{"compound": "tetragonal Ga2GeSe", "space_group": "P-4m2", "method": "r2SCAN+rVV10", "crystal density [g cm⁻³]": 5.15, "energy above the lowest-energy combination of other phases [meV per atom]": 17, "cohesive energy E_c [eV/atom]": 3.53}
{"compound": "spinel Ga2ZnO4", "system": "temperature: 300", "method": "Boltzmann equation in PET-MAD, on a structure that the potential relaxed and DFT didn't", "coherence (tunnelling) conductivity normalised to total κ_L at 300 K (BTE, MLIP force constants) [%]": 3.77, "four-phonon scattering fraction for heat-carrying phonons at 300 K (BTE, MLIP) [%]": 5.8, "phonon mean free path at 50% cumulative lattice thermal conductivity at 300 K (BTE, machine-learning potential) [nm]": 106.8, "MLIP lattice thermal conductivity in the a direction at 300 K from the phonon BTE [W m⁻¹ K⁻¹]": 20.56, "MLIP-BTE κ_l ∥ b at 300 K [W m⁻¹ K⁻¹]": 20.56, "c-axis κ_lat at 300 K from Boltzmann transport with a machine-learned force field [W m⁻¹ K⁻¹]": 20.56, "experimental value": "thermal conductivity 22.13 W/(m K) (spinel, single crystal, 298 K), thermal conductivity 22.1 W/(m K) (spinel, single crystal, 298 K)"}
{"compound": "monoclinic MoZnO2", "space_group": "C2/m", "system": "carriers: both", "method": "HSE06 with spin-orbit coupling where it matters, over all directions", "remark": "without spin-orbit coupling", "electron band mass [m_e]": 0.43}
{"compound": "rhombohedral Cd4TeS3", "space_group": "R3m", "method": "HSE", "calculated minimum direct band gap [eV]": 0.66}
{"compound": "monoclinic Ta2ThO7", "space_group": "C2/m", "method": "HSE", "calculated band gap E_g [eV]": 4.27}
{"compound": "ScHf", "space_group": "Pmma", "method": "r²SCAN", "rms electron velocity at the Fermi level [10⁵ m/s]": 2.54, "a-axis plasma energy ħω_p [eV]": 3.07, "intraband plasma frequency for b-axis polarisation [eV]": 3.15, "plasma energy along the c direction [eV]": 2.91}
{"compound": "hexagonal SrSeHI", "space_group": "P63mc", "method": "r2SCAN+rVV10", "bulk elastic modulus [GPa]": 18}
{"compound": "monoclinic Zn3TeSe2", "space_group": "Cc", "method": "HSE", "calculated band gap E_g [eV]": 2.27}
{"compound": "cubic Ga4AsP3", "space_group": "P-43m", "method": "r²SCAN", "crystal density [g cm⁻³]": 4.45, "energy above the lowest-energy combination of other phases [meV per atom]": 6, "cohesive energy E_c [eV/atom]": 3.55}
{"compound": "cubic Rh2ZnO4", "space_group": "Fd-3m", "method": "r2SCAN+rVV10", "net magnetization [μB/atom]": 0.00}
{"compound": "rhombohedral Al2Sr3O6", "space_group": "R-3", "method": "HSE", "net magnetization [μB/atom]": 0.00}
{"compound": "tetragonal Bi2OS2", "space_group": "P4/nmm", "method": "a photodiode's simulation (drift-diffusion, with HSE06's gap and AMSET on r2SCAN's bands)", "photodiode 3 dB bandwidth [GHz]": 4.09, "bandwidth-efficiency product [GHz]": 4.09, "saturation current density J_sat [A/cm²]": 5855.1, "quantum efficiency under 430 nm illumination [%]": 100}
{"compound": "tetragonal V4BaO9", "space_group": "P4/n", "method": "r2SCAN+U", "crystal density [g cm⁻³]": 3.91, "energy above the lowest-energy combination of other phases [meV per atom]": 32}
{"compound": "monoclinic W2Gd2O9", "space_group": "P21/c", "method": "HSE", "calculated band gap E_g [eV]": 4.74}
{"compound": "monoclinic V3KO7", "space_group": "C2/m", "method": "r²SCAN", "calculated band gap E_g [eV]": 0.47}
{"compound": "Ca2Zn7Ga", "space_group": "P-4m2", "method": "r²SCAN", "shear modulus μ [GPa]": 22, "modulus of elasticity in tension [GPa]": 60}
{"compound": "Nd2Co3Al9", "space_group": "Cmcm", "method": "r²SCAN", "unscreened plasma frequency ω_p from the r²SCAN functional [eV]": 2.63, "line resistivity at 8 nm linewidth and 300 K (square cross-section, r2SCAN) [uOhm cm]": 56.7, "Ziman resistivity ρ_e-ph at T = 77 K [uOhm cm]": 6.27, "Drude relaxation time at 300 K (r2SCAN) [fs]": 13.8, "temperature coefficient of resistivity (TCR) due to electron-phonon scattering at 300 K, calculated with r2SCAN [% per K]": 0.384, "ρ_max/ρ_min over crystal directions in r2SCAN": 2.67}
{"compound": "orthorhombic NbKO3", "space_group": "Amm2", "method": "r²SCAN", "formation enthalpy [eV/atom]": -2.78, "experimental value": "formation enthalpy -1336 kJ/mol (orthorhombic perovskite, powder, 298 K, oxide melt solution calorimetry with thermochemical cycle)"}
{"compound": "monoclinic HfTeSe4", "space_group": "P2/m", "method": "AMSET without the carriers' screening of phonons (r2SCAN's bands fitted to HSE06's, with spin-orbit coupling)", "polar optical phonon (POP) fraction of intrinsic hole scattering at 300 K [%]": 98, "best-to-worst-axis S²σ ratio at 300 K from AMSET, at the hole concentration that maximises the best-axis S²σ": 7.5, "maximum p-type power factor along the best axis at 300 K from AMSET [μW/(cm K²)]": 16.9, "hole conductivity σ_p from AMSET (10¹⁹ holes/cm³, 300 K) [S/cm]": 132, "AMSET-calculated mobility at 300 K for a hole concentration of 10¹⁹ cm⁻³ [cm² V⁻¹ s⁻¹]": 82}
{"compound": "monoclinic Ag2CsTe3", "space_group": "P21/m", "method": "r2SCAN+rVV10", "crystal density [g cm⁻³]": 6.01, "energy above the lowest-energy combination of other phases [meV per atom]": 50, "cohesive energy E_c [eV/atom]": 2.84, "N(E_F) [per eV per atom]": 0.40}
{"compound": "monoclinic VNiO4", "space_group": "C2/c", "system": "temperature: 300", "method": "r²SCAN", "remark": "without scattering by spins", "lattice thermal conductivity along the most conductive direction at 300 K (BTE, r2SCAN) [W m⁻¹ K⁻¹]": 15.20, "κ_L (avg., isotopically pure, 300 K, r2SCAN-BTE) [W m⁻¹ K⁻¹]": 11.85, "BTE-calculated LTC along the a axis at 300 K using r2SCAN [W m⁻¹ K⁻¹]": 14.17, "lattice thermal cond. κ_latt ∥ b (T = 300 K, r2SCAN, Boltzmann eq.) [W m⁻¹ K⁻¹]": 11.39, "lattice thermal conductivity along [001] at 300 K obtained by solving the BTE with r2SCAN force constants [W m⁻¹ K⁻¹]": 9.48}
{"compound": "rhombohedral CdBiO3", "space_group": "R3", "method": "r²SCAN", "mean atomic volume [Å3/atom]": 14.4}
{"compound": "monazite-type PbSeO4", "method": "r²SCAN", "BTE-calculated LTC along the a axis at 300 K using r2SCAN [W m⁻¹ K⁻¹]": 1.02, "lattice thermal cond. κ_latt ∥ b (T = 300 K, r2SCAN, Boltzmann eq.) [W m⁻¹ K⁻¹]": 0.77, "lattice thermal conductivity along [001] at 300 K obtained by solving the BTE with r2SCAN force constants [W m⁻¹ K⁻¹]": 0.86, "r2SCAN BTE mean free path Λ_50 at 50% thermal conductivity accumulation at 300 K [nm]": 6.1, "κ_L (avg., isotopically pure, 300 K, r2SCAN-BTE) [W m⁻¹ K⁻¹]": 0.82, "four-phonon (4ph) share of scattering among the phonons responsible for heat transport at 300 K from the Peierls–Boltzmann equation in r2SCAN [%]": 19.9}
{"compound": "La2Sc2O", "space_group": "P4/mmm", "system": "(001) surface", "method": "r²SCAN", "surface formation energy [J/m2]": 1.15}
{"compound": "orthorhombic ErAsTe(210) surface", "space_group": "Pnma", "method": "r2SCAN+rVV10", "surface formation energy [J/m2]": 0.96}
{"compound": "Ga4GeSb2Te", "space_group": "I-4", "method": "r²SCAN", "mean atomic volume [Å3/atom]": 27.6}
{"compound": "antifluorite Rb2O(111) surface", "method": "r2SCAN+rVV10", "ionization potential [eV]": 1.78}
{"compound": "orthorhombic V3BO6(210) surface", "space_group": "Pnma", "method": "r²SCAN", "WF [eV]": 4.38}
{"compound": "tetragonal Ga7PdPr2", "space_group": "P-4m2", "method": "GGA-PBEsol", "formation enthalpy [eV/atom]": -0.61}
{"compound": "tetragonal Al4Rh3Fe", "space_group": "P4/mmm", "method": "r²SCAN", "bulk elastic modulus [GPa]": 190}
{"compound": "tetragonal PtFe2", "space_group": "I41/amd", "method": "r2SCAN+DMFT at 600 K with a fixed double counting", "visible light transmittance of a 10 nm metal film (DMFT) [%]": 18, "band gap in the paramagnetic state (DMFT optics) [eV]": 0.0, "conductivity spectral weight from 0 to 0.5 eV in DMFT, normalised to its band-theory value [%]": 53, "α_DMFT(λ = 5000 nm) [per μm]": 36.0, "DMFT reflectance at 5000 nm [%]": 87, "solar absorptance α_s of a planar surface (DMFT) [%]": 29}
{"compound": "tetragonal SnCdCuAgSe4", "space_group": "I-4", "method": "HSE", "calculated minimum direct band gap [eV]": 0.61}